Calculated properties

crystal; symmetry; system; functional; computed smallest direct gap [eV]; measured
ordered Ga0.25Al0.75N; P-43m, #215; 12 GPa; DFT-PBE; 3.480; Ga0.25Al0.75N (alloy, wurtzite, P63mc): band gap = 5.25 eV (film, 300 K, deep-UV photoluminescence)
Pb4SSeTe2; Pm, #6; -; rev-vdW-DF2; 0.467; -
ordered Mg0.5Zn0.5Te; P3m1, #156; (0001)-plane biaxial strain: +1.2%; HSE06@PBE; 2.193; -
Y2O3; P2_1/m, #11; (010)-plane biaxial strain: +1.5%; DFT-r2SCAN; 3.365; unstrained Y2O3 (cubic, Ia-3): band gap = 5.6 eV